LiNbO3 (R3), R3-ordered, unlike-pair fraction 71% / DFT-PBEsol / volume 12.1 Å³/atom [lab value: LiNbO3 (R3c): volume 10.62 Å³/atom (293 K, diffraction)]
Ge (R-3), at 8 gigapascals / PBE+D3(BJ) / volume 18.8 Å³/atom [lab value: Ge (Fd-3m) at ambient pressure: volume 22.63 Å³/atom (298 K, diffraction)]
NaMnAs (P4/nmm) / DFT-PBE (remark: not the ground state) / volume 18.5 Å³/atom [lab value: volume 20.87 Å³/atom (diffraction)]
W5Mo3 (P2), at 12 gigapascals / DFT-PBE / volume 15.4 Å³/atom
In5AlP6 (P3m1) / PET-MAD-S 1.6 (machine-learned potential) / volume 24.8 Å³/atom
monoclinic CuF2 (P21/c) / SevenNet-0 (machine-learned potential) (remark: not the ground state) / volume 12.0 Å³/atom [lab value: volume 11.45 Å³/atom (diffraction)]
HgZnSe2 (R3m), (0001) in-plane biaxial strain of -2% / Stillinger-Weber (force field) / volume 24.7 Å³/atom
CuAsO2 (P3m1), at 4 GPa / DFT-PBE / volume 13.4 Å³/atom